## molybdenum disulfide, sheet
PW91 results
calculated band gap: 1.62 eV

## Pd3PtS4 (Fmmm)
DFT-LDA results
calculated band gap: 0.00 eV

## K4CdP2 (R-3m)
r²SCAN+D3(BJ)-ATM results
calculated band gap: 1.21 eV

## wurtzite boron phosphide (10-10) (#186), film thickness 8.3 Å
DFT (PBEsol) results
calculated band gap: 0.61 eV
experiment: bulk BP (F-43m): band gap = 2.0 eV (300 K)

## GeCSi10 (#8)
DFT-LDA results
calculated band gap: 0.00 eV

## TiPtTe4 (#12)
PBE+D3(BJ) results
calculated band gap: 0.00 eV

## GeSiO4 (C2221)
DFT (PBEsol) results
calculated band gap: 4.18 eV

## anatase hafnium oxide (#141)
HSE06@PBE results
calculated band gap: 6.29 eV
experiment: HfO2 (phase not stated): band gap = 5.65 eV (indirect)

## rock-salt rubidium fluoride
AM05 results
calculated band gap: 5.65 eV
experiment: band gap = 10.3 eV (rock salt, mostly low-temperature values)

## CoNiTi2O6 (#146)
optB88-vdW+U results
remark: not the ground state
calculated band gap: 2.65 eV

## Na4BrF3 (#221)
DFT (PBE) results
calculated band gap: 4.98 eV

## cadmium telluride, (110) film, about 9 Å thick, with sulfur in place of the outermost tellurium
HSE06@PBE results
calculated band gap: 1.56 eV

## WSSe (#164), sheet, layer count 2
DFT (PBEsol) results
calculated band gap: 1.06 eV
experiment: WSSe (P3m1): optical gap = 1.89 eV (film, 1 layer, 4 K, reflectance contrast and photoluminescence)

## WRuO4 (010) (#65), film thickness 13.7 Å
vdW-DF-C09 results
calculated band gap: 0.00 eV

## MgCdZn2O4 (#6)
GW (G₀W₀@PBE) results
calculated band gap: 1.55 eV

## LaScTa2O8 (Cm)
HSEsol results
calculated band gap: 4.91 eV

## Sc2GaN3 (10-10) (#164), film thickness 10.8 Å
DFT (PBE) results
calculated band gap: 1.09 eV

## rock-salt silver chloride (001) (#225), film thickness 14.0 Å
DFT (PBE) results
calculated band gap: 1.02 eV
experiment: bulk AgCl (Fm-3m): band gap = 3.0 eV

## ordered Ga0.5Al0.5As (11-20) (#156), film thickness 6.0 Å
HSE06@PBE results
calculated band gap: 1.46 eV

## α-GeTe (R3m)
HSEsol results
calculated band gap: 0.83 eV
experiment: optical gap = 0.8 eV (crystalline, approximate absorption edge, probably Burstein-shifted above the true gap)

## MoP2 (C2/m), (100) surface, 11.1 Å film
DFT (r2SCAN) results
calculated band gap: 0.00 eV
experiment: bulk MoP2 (orthorhombic Cmc21): band gap = 0 eV (metallic, no gap)

## LuScAu2Sn2 (P-4m2)
DFT (PBE) results
remark: doubtful: the gap is so narrow that the bands may be crossed or inverted
calculated band gap: 0.07 eV

## Bi2Sb2SeS5, sheet
r²SCAN+D3(BJ) results
calculated band gap: 1.02 eV

## cesium hexachlorotungstate(IV), (110) film, about 7 Å thick, with bromine in place of the outermost chlorine
DFT (r2SCAN) results
calculated band gap: 0.00 eV